Computed values

A neutral vacant aluminum site (Va(Al)) (next to 6 Al, 4 Ir and 4 Pt) in Al4NiPtIr2 [No. 99] (32-atom host supercell) was studied in r2SCAN+rVV10, where its density of states within about 0.4 eV of the Fermi level equals 0.316 states/eV per atom.
Within rMS-RPBEl, a substitutional cadmium impurity at the gold site (Cd(Au)) (4-fold site) in AlGaAu2Ba [No. 67] (on 1 of 12 sublattice sites) is found to have a density of states within about 0.4 eV of the Fermi level of 0.529 states/eV per atom.
Within LDA, a sheet of V2Sn3Se10 [C2/m] (1 layer) is found to have a work function of 5.71 eV.
The (110) surface of Hf3TaMn4 [P4/mmm] (8.7 Å film) was studied in r2SCAN (remark: doubtful), where its surface energy equals 1.85 J/m2.
Within EAM (force field), Ni4Co2PdPt5 [No. 44] is found to have a bulk modulus of 217 GPa.
ordered Cd0.25Hg0.75Se0.75Te0.25 [No. 160] was studied in PBEsol, where its bulk modulus equals 48 GPa.
Within PBEsol, Ir6NiGa5 [Immm] is found to have a net moment of 0.07 μB/atom.
As measured, bulk GeAs2 (Pbam) has a band gap of 1.06 eV. Within TM, an atomically thin sheet of germanium diarsenide (GeAs2) [No. 55] (2-layer stack) is found to have a theoretical smallest direct gap of 0.946 eV.
A substitutional boron impurity at the gallium site (B(Ga)) (site 5 of 5) in AlGa5AsSb5 [No. 6] (on 1 of 20 sublattice sites) was studied in HSE06, where its theoretical widest gap near the Fermi level equals 0.410 eV and its theoretical gap between filled and empty levels equals 0.410 eV.
Al substituting for Cd (next to 1 S, 2 Se and 1 Te) in Cd6SSe4Te [P1] (1 in 18) was studied in r2SCAN, where its theoretical widest gap near the Fermi level equals 1.060 eV and its theoretical gap between filled and empty levels equals 0.000 eV.
Co5Ta4(100) surface [No. 139] (slab thickness = 4.0 Å) was studied in PBEsol+SOC, where its work function equals 4.00 eV.
VMg2O4 [No. 227] was studied in LDA, where its density of states within about 0.4 eV of the Fermi level equals 0.363 states/eV per atom, its spin polarisation near the Fermi level equals 99.56 % and its largest spin moment on one atom equals 1.037 μB.
Within PBEsol, TlScGeCl6 [No. 149] is found to have an energy of formation of -1.50 eV/atom.
Within r2SCAN, a substitutional antimony impurity at the tin site (Sb(Sn)) in SnSrK2Br6 [No. 146] (on 1 of 4 sublattice sites) is found to have a theoretical widest gap near the Fermi level of 1.462 eV and a theoretical gap between filled and empty levels of 1.462 eV.
Al3AgLa3Ge2(10-10) surface [No. 189] (slab thickness = 12.6 Å) was studied in HSE06 (remark: doubtful: it includes the strain energy of another functional's geometry), where its surface energy equals 0.94 J/m2.
Within r2SCAN, Zn2Ni3La [No. 63] is found to have a volume of 16.0 Å³/atom.
Within PBEsol, a substitutional aluminum impurity at the silicon site (Al(Si)) (5-fold site) in Cu4AuLa2Si3 [No. 21] (on 1 of 9 sublattice sites) is found to have a density of states within about 0.4 eV of the Fermi level of 0.460 states/eV per atom.
An atomically thin sheet of ordered In0.75Ga0.25Se0.75S0.25 [No. 26] (2-layer stack) was studied in HSE06+D3, where its mean distance to the nearest neighbour equals 2.521 Å, its height between the outermost atoms equals 13.71 Å and its mean spacing of the layers equals 8.505 Å.
CoYGe2(100) surface [No. 63] (slab thickness = 8.2 Å) was studied in HSE06, where its work function equals 3.84 eV.
Within BLYP, a neutral Cu-on-Ag antisite in AgCu2I4 [I-4] (35-atom cell) is found to have a density of states within about 0.4 eV of the Fermi level of 0.770 states/eV per atom.
Within AM05, Hf4MgN5 [No. 87] is found to have a density of states within about 0.4 eV of the Fermi level of 0.205 states/eV per atom.
AgScSrTe3(010) surface [No. 11] (slab thickness = 8.5 Å) was studied in r2SCAN, where its surface energy equals 0.52 J/m2.
A neutral vacant tin site (Va(Sn)) (next to 6 Te) in Sn2AsTe [No. 164] (36-atom host supercell) was studied in r2SCAN, where its density of states within about 0.4 eV of the Fermi level equals 0.421 states/eV per atom.
Ag substituting for Sn in LiNbO3-type ZnSnO3 [R3c] (1 in 8) was studied in HSE06 (remark: doubtful: the run may have ended in a false, metastable or unconverged electronic or spin state), where its substitution energy equals 8.05 eV.